Simulation summary

r2SCAN run on Y4GaScN6 (space group C2/m) finished: volume = 13.4 Å³/atom
rev-vdW-DF2 run on WMoSSe3 (space group P21/m) finished: volume = 20.0 Å³/atom
HSE06 run on Y4InSe2S (space group I4/mmm) finished: volume = 24.7 Å³/atom
SevenNet-l3i5 (machine-learned potential) run on Ca2Pd2TeSeO12 (space group C2) finished: volume = 13.3 Å³/atom
r2SCAN run on L12 HfIr3 finished: volume = 15.3 Å³/atom; vs experiment: volume 15.13 Å³/atom (diffraction)
r2SCAN run on NaAgZnCdIn2S6 (space group Pm) finished: volume = 24.5 Å³/atom
PBEsol run on Zn2NH (space group Fddd) (remark: doubtful: it relaxed to a cell whose proportions differ from the given one's by over 8%) finished: volume = 10.1 Å³/atom
rev-vdW-DF2 run on W2SnTe2S2Se2 (space group P1) finished: volume = 24.3 Å³/atom
r²SCAN+D3(BJ) run on Bi5SbTe8S (space group Cm) finished: volume = 33.8 Å³/atom
r2SCAN run on Cs2GeCl4Br2 (space group I4/mmm) finished: volume = 32.1 Å³/atom
SOGGA run on Hf4Zr3Ti3Rh2 (space group R-3m) finished: volume = 18.8 Å³/atom
LDA run on BiAsS3 (space group Pnma) finished: volume = 21.9 Å³/atom
r2SCAN run on Cu2ZnGeSe4 (space group C2) finished: volume = 21.8 Å³/atom; vs experiment: Cu2ZnGeSe4 (I-42m): volume 21.73 Å³/atom (diffraction)
r²SCAN+D3(BJ) run on GaAl2N2P (space group P3m1) finished: volume = 13.5 Å³/atom
MACE-MPA-0 (machine-learned potential) run on Cs2UBr6 (space group Fm-3m) finished: volume = 42.2 Å³/atom
PET-OMat-S (machine-learned potential) run on BaCu2Sb2Se6 (space group P-1) finished: volume = 32.5 Å³/atom
MACE-MPA-0 (machine-learned potential) run on V5InBC (space group Imm2) finished: volume = 12.4 Å³/atom
BEEF-vdW run on Ta2WMn (space group Pmma) finished: volume = 15.9 Å³/atom
Stillinger-Weber (force field) run on ZnCd4Se4S (space group I-4) finished: volume = 26.1 Å³/atom
MACE-MPA-0 (machine-learned potential) run on Mg2Co4As3P (space group Amm2) finished: volume = 14.7 Å³/atom
rMS-RPBEl run on Sc3Al2As3Se3 (space group Pmm2) finished: volume = 29.4 Å³/atom
SevenNet-l3i5 (machine-learned potential) run on TaNO (space group I41md) finished: volume = 13.3 Å³/atom; vs experiment: TaNO (P21/c): volume 10.76 Å³/atom (diffraction)
PBEsol run on hcp Sn (space group P63/mmc) finished: volume = 26.1 Å³/atom; vs experiment: Sn (I41/amd): volume 27.05 Å³/atom (diffraction)
MACE-MPA-0 (machine-learned potential) run on W4Pt5Cu (space group P4/mmm) finished: volume = 15.3 Å³/atom
PET-OMat-S (machine-learned potential) run on Sr2CaIn2As4 (space group C2/m) finished: volume = 29.9 Å³/atom
r2SCAN run on Si7C (space group I-42m) finished: volume = 17.2 Å³/atom
r2SCAN run on V3WRh8 (space group C2/m) finished: volume = 13.8 Å³/atom
HSE06+D3 run on Hf3ZrSe12 (space group Cm) finished: volume = 23.9 Å³/atom
MACE-MPA-0 (machine-learned potential) run on La3Co2Ga3 (space group C2/m) finished: volume = 21.8 Å³/atom
PET-OMat-S (machine-learned potential) run on TiMo8 (space group C2/m) finished: volume = 15.8 Å³/atom
r2SCAN run on TaPd2Au6 (space group C2/m) finished: volume = 16.9 Å³/atom
PET-MAD-S 1.6 (machine-learned potential) run on Zr4SnC2Se (space group P-6m2) finished: volume = 17.3 Å³/atom